Calculated properties

PET-OMat-S (machine-learned potential) gives NiAs-type MoN [P63/mmc, no. 194] (+1.5% isotropic strain within the (0001) plane) an energy relative to the unstrained cell of 8.026 meV/atom and a mean in-plane stress, positive in tension of 8.328 GPa.
PBE predicts that BaMgB8 [Pmn21, no. 31] (fixed CaMgB8 cell) has a calculated band gap of 0.00 eV.
vdW-DF-cx gives rhombohedral perovskite KNbO3 a volume of 12.9 Å³ per atom. As measured, KNbO3 (P4mm) has a volume of 12.98 Å³/atom (diffraction).
PBEsol predicts that Ta4CN [P312] (-0.8% biaxial strain in the (11-20) plane) has a volume of 13.2 Å³ per atom.
PBE predicts that MnCoP [Pnma, no. 62] has a density of states within about 0.4 eV of the Fermi level of 0.496 states/eV per atom, a spin polarisation near the Fermi level of -20.41 % and a largest spin moment on one atom of 2.738 μB.
LDA gives VSi5C6 [P3m1, no. 156] (AFM, alternating (10-10) planes) a density of states within about 0.4 eV of the Fermi level of 0.185 states/eV per atom and a largest spin moment on one atom of 0.000 μB.
GFN1-xTB (tight binding) gives ordered GaP0.25As0.75 [I-42m, no. 121] (-3% isotropic strain within the (001) plane) a volume of 22.8 Å³ per atom.
PET-OMat-S (machine-learned potential) gives Hg3S2Se [P3m1, no. 156] (fixed Cd3S2Se cell) a shear modulus (Hill average) of 15.80 GPa, a Young's modulus (Hill average) of 43.14 GPa, an elastic constant C11 of 80.25 GPa, an elastic constant C12 of 41.71 GPa, an elastic constant C13 of 37.50 GPa and an elastic constant C33 of 87.59 GPa.